formula; symmetry; case; functional; remark; result; measured
Ga3BN2P2; P-4m2, tetragonal; -; PET-OMAD-S (machine-learned potential); without LO-TO splitting; maximum zone-center phonon frequency (no LO-TO splitting) 703 1/cm; -
CsAlSe2; C2/c, monoclinic; -; GGA-PBEsol; -; electron effective mass m* 0.26 m0; -
CsCdSbCl6; P312, trigonal; -; DD-RSH-CAM; -; calculated lowest direct bandgap 5.922 eV; -
lithium peroxide; C2/m, monoclinic; -; SCAN; -; average volume per atom 9 A^3/atom; LiO (P63/mmc): volume = 8.47 Å³/atom (diffraction)
MgCd2ZnS4; Pmm2, orthorhombic; -; GGA-PBEsol; -; "transverse acoustic velocity vT in polycrystalline form 2.255 km s⁻¹; Debye temperature from elastic constants 266.8 K"; -
Cu4SnPbTe6; Cm, monoclinic; -; GGA-PBEsol; -; average volume per atom 28 A^3/atom; -
TiAs; P63/mmc; +4.5% uniaxial strain along [11-20]; GGA-PBEsol; -; "DOS within ~0.2 eV of EF 0.456 states/eV per atom; E(ε) − E(0) 14.77 meV per atom; σ_uniaxial (tensile > 0) 6.208 GPa"; -
Ba2YZrO6; C2/m, monoclinic; +2.4% (001) biaxial strain, out-of-plane dimension fixed; MACE-MPA-0 (machine-learned potential); -; lowest zone-centre optic mode frequency (negative when imaginary) 39.27 1/cm; -
NbCo2Zn; Fm-3m, cubic; -; HSE; -; "DOS within ~0.2 eV of EF 0.371 states/eV per atom; spin polarization near EF -40.90 %; largest atomic spin magnetic moment 1.872 μ_B"; -
BiScO2S; P4mm, tetragonal; -; r²SCAN; -; "density ρ 5.958 g/cm3; average nearest-neighbour interatomic distance 2.213 angstrom; lattice parameter a 3.894 angstrom; c-axis lattice parameter 5.845 angstrom; mean distance d_avg of the 5 nearest atoms from the Sc site 2.150 angstrom"; -
Ag2TeBr4I2; I4/m, tetragonal; -; HSE; -; formation enthalpy -0.3 eV per atom; -
BeAg2SiS4; I-4; -; DD-PBE0; -; calculated electronic band gap 3.5 eV; -
Ba2LaNbO6; C2/m, monoclinic; +2% uniaxial deformation along [010], cell otherwise fixed; GGA-PBEsol; -; εs 70; unstrained Ba2LaNbO6 (C2/m): static permittivity = 45 (Hakki-Coleman resonator)
Ca2Au3Ga; Pmm2, orthorhombic; -; PET-OMat-S (machine-learned potential); -; average volume per atom 23 A^3/atom; -
K2TlAsF6; R3, rhombohedral; -; GGA-PBEsol; -; "lowest zone-centre optic mode frequency (negative when imaginary) 61.80 1/cm; orientationally averaged electronic relative permittivity εr,∞ 2.674; direction-averaged n(0) 1.635; Δn (ne − no) -0.029"; -
Co2CuAl; Fm-3m, cubic; -; revTPSS; -; formation enthalpy -0.1 eV per atom; -
SrZnAsI; R-3m; -; rVV10; -; lowest zone-centre optic mode frequency (negative when imaginary) 21.51 1/cm; -
BaAgCuSi; R3m, rhombohedral; -; r²SCAN; -; "phonon-limited basal-plane resistivity at 300 K 19.80 μΩ·cm; phonon resistivity ρph parallel to c at T = 300 K 64.00 μΩ·cm; total EPC strength λ 0.439; conduction-electron mean free path at 300 K 7.497 nm"; -
Ta2Pd; P4/nmm; at 2 GPa; HSE12s; without LO-TO splitting; maximum zone-center phonon frequency (no LO-TO splitting) 199 1/cm; -
MgHg4S4Se; R3m, rhombohedral; +1.6% equibiaxial strain in (0001); BEEF-vdW; -; "E(ε) − E(0) 3.241 meV per atom; avg. in-plane stress (+ = tension) 1.196 GPa"; -
Zn3LaAl8; P3m1, trigonal; -; HISS; -; DOS within ~0.4 eV of EF 0.371 states/eV per atom; -
ZrHfPt; P4/nmm, tetragonal; using the ZrTiPt cell parameters; GGA-PBEsol; without LO-TO splitting; maximum zone-center phonon frequency (no LO-TO splitting) 255 1/cm; -
Cd4HgS3Se2; Imm2; -; GGA-PBEsol; -; "directional harmonic mean hole mass ⟨1/mh*⟩⁻¹ 0.149 m0; Hill-averaged shear modulus GH 16.41 GPa; polycrystalline Young's modulus (Hill) 44.92 GPa; Poisson's ratio from the Hill-averaged bulk and shear moduli 0.369; vL (polycrystal) 3.705 km s⁻¹"; -
HfZr2MoN4; Pmmm, orthorhombic; -; rSCAN; -; calculated electronic band gap 0.0 eV; -
Ca4MgCdPd4; C2/m, monoclinic; -; r2SCAN+D3(BJ); -; "DOS within ~0.4 eV of EF 0.408 states/eV per atom; formation energy referenced to the Immm phases of Ca2MgPd2 and Ca2CdPd2 0.270 meV per atom"; -
TiTeSe2S2; P-1; -; LDA; -; DOS within ~0.4 eV of EF 0.310 states/eV per atom; -
Y4AsBiSb2; Cmmm, orthorhombic; -; GGA-PBEsol; -; "DOS within ~0.4 eV of EF 0.188 states/eV per atom; Hill-averaged shear modulus GH 39.17 GPa; polycrystalline Young's modulus (Hill) 98.54 GPa; largest normal-mode wavenumber at the simulation cell's Brillouin-zone center 187.6 1/cm; formation energy referenced to the Cmmm phases of Y4AsSb3 and Y4AsBi3 -7.453 meV per atom; Poisson's ratio from the Hill-averaged bulk and shear moduli 0.258"; -
Pb2SSe; I41/amd, tetragonal; at p = 2 GPa; GGA-PBEsol; -; lowest zone-centre optic mode frequency (negative when imaginary) 37.29 1/cm; -
Rb2Na2MgZn3As4; Fmm2; at 3 GPa; r²SCAN; -; lowest zone-centre optic mode frequency (negative when imaginary) 77.39 1/cm; -
KZn2AlS4; I-42m; -; DSH; -; calculated lowest direct bandgap 3.699 eV; -
ScAuAg; I4mm, tetragonal; +2% uniaxial deformation along [110], cell otherwise fixed; PET-MAD-S 1.6 (machine-learned potential); -; lowest zone-centre optic mode frequency (negative when imaginary) 94.81 1/cm; -
Sr2CoIrIn4; Amm2, orthorhombic; -; GGA-PBEsol; -; lowest zone-centre optic mode frequency (negative when imaginary) 73.78 1/cm; -